Calculated properties

| Crystal | Symmetry | Case | Theory | Cell volume per atom [Å^3/atom] | observed |
|---|---|---|---|---|---|
| LiO₃Sb | R3̄, #148 | - | PET-OMAD-S+D3(BJ) (machine-learned potential) | 11.0 | LiO3Sb (Pnna): volume 10.78 Å³/atom (diffraction) |
| BiCsO₃ | Pm3̄m, #221 | -1.6% uniaxial strain parallel to [001] | DFT (PBEsol) | 16.2 | - |